DFT-LDA predicts that L12 ZrIr3 [Pm-3m] has a mean atomic volume of 14.8 Å^3/atom. Measurements on it find a volume of 15.33 Å³/atom (diffraction).

MACE-MPA-0 (machine-learned potential) predicts that Pb2Sn2Se3Te [Cm, #8] has a mean atomic volume of 30.4 Å^3/atom.

HSE06+D3 gives BiAlSe3 [R3m, #160] a mean atomic volume of 24.9 Å^3/atom.

WC predicts that Rb3AlH6 [Fm-3m] has a mean atomic volume of 16.6 Å^3/atom.

HSE06 hybrid DFT gives Na2CdPbO4 [I-42m, #121] a mean atomic volume of 16.6 Å^3/atom.

rVV10 predicts that Pb2ZnI6 [P-31m, #162] has a mean atomic volume of 40.2 Å^3/atom.

DFT (PBEsol) predicts that Be2SSe [I-42d, #122] (at p = 5 GPa) has a mean atomic volume of 14.8 Å^3/atom.

HSE06 hybrid DFT gives Ag2GeSiTe4 [Fmm2] a mean atomic volume of 30.9 Å^3/atom.

HSE06 hybrid DFT gives InAl4AsSb4 [R3m, #160] a mean atomic volume of 29.1 Å^3/atom.

SevenNet-0 (machine-learned potential) gives spinel MgV2O4 [Fd-3m] (-1.6% uniaxial strain along [001]) (remark: not the ground state) a mean atomic volume of 11.2 Å^3/atom. In experiments on unstrained MgV2O4 (Fd-3m), the volume is 10.66 Å³/atom (diffraction).

BEEF-vdW predicts that Au2AgSb2Sn [P-4m2] has a mean atomic volume of 25.9 Å^3/atom.

PET-MAD-S 1.6 (machine-learned potential) gives Hf6SeS5 [P-62m] a mean atomic volume of 17.3 Å^3/atom.

HSE06 hybrid DFT gives Mn3Co4Pb [I4/mmm, #139] (remark: doubtful) a mean atomic volume of 14.9 Å^3/atom.

GFN1-xTB (tight binding) predicts that SnGe5 [Imm2, #44] (+1.5% (010) biaxial strain) has a mean atomic volume of 25.9 Å^3/atom.

DFT (PBEsol) gives CdRhNiSn [F-43m] a mean atomic volume of 15.5 Å^3/atom.

MACE-MPA-0 (machine-learned potential) gives Rb2Ag2SeTe [P-6m2, #187] a mean atomic volume of 33.9 Å^3/atom.

HSE06 hybrid DFT gives PdNiGe [P4/nmm, #129] (uniaxially strained by +1% along [110]) a mean atomic volume of 13.5 Å^3/atom.

r2SCAN meta-GGA predicts that WAlB MAB phase has a mean atomic volume of 11.5 Å^3/atom.

PET-MAD-S 1.6 (machine-learned potential) predicts that B19 MoRh [Pmma] has a mean atomic volume of 14.5 Å^3/atom.

HSE06+D3 gives BFCl2 [Cmcm, #63] a mean atomic volume of 24.5 Å^3/atom.

CAM-B3LYP gives Pb5S3Se2 [R-3m] (-1.5% uniaxial strain along [0001]) a mean atomic volume of 28.3 Å^3/atom.

PET-MAD-S 1.6+D3(BJ) (machine-learned potential) predicts that Cd2Hg3STe4 [Cm, #8] has a mean atomic volume of 32.6 Å^3/atom.

r2SCAN meta-GGA gives Sr6HfO8 [Fm-3m, #225] a mean atomic volume of 17.3 Å^3/atom.

OFR2 predicts that ScZrNi2 [P4/mmm] has a mean atomic volume of 15.9 Å^3/atom.

TM gives Co2SnGe2 [P-3m1, #164] (remark: doubtful: the cell isn't fully relaxed) a mean atomic volume of 14.9 Å^3/atom.

HSE06 hybrid DFT predicts that 1T-PdTe2 (uniaxially strained by -1.5% along [0001]) has a mean atomic volume of 24.2 Å^3/atom. In experiments on unstrained PdTe2 (P-3m1), the volume is 23.90 Å³/atom (113 K, diffraction).

HSE12s gives Ti3SnO8 [Immm, #71] a mean atomic volume of 10.6 Å^3/atom.

r2SCAN meta-GGA gives TiTaWRh [F-43m] a mean atomic volume of 15.7 Å^3/atom.

HSE06 hybrid DFT predicts that NaSe [P-1] has a mean atomic volume of 28.2 Å^3/atom.

HISS gives Pt3Pd2Cu [P-3m1] a mean atomic volume of 14.5 Å^3/atom.

MACE-MPA-0 (machine-learned potential) predicts that LaNiAl4Ge2 [R-3m, #166] (+1% (0001) biaxial strain) has a mean atomic volume of 20.0 Å^3/atom.

r2SCAN meta-GGA gives Na2LiRhH6 [P-3m1] (+1.6% biaxial strain in the (0001) plane) a mean atomic volume of 11.9 Å^3/atom.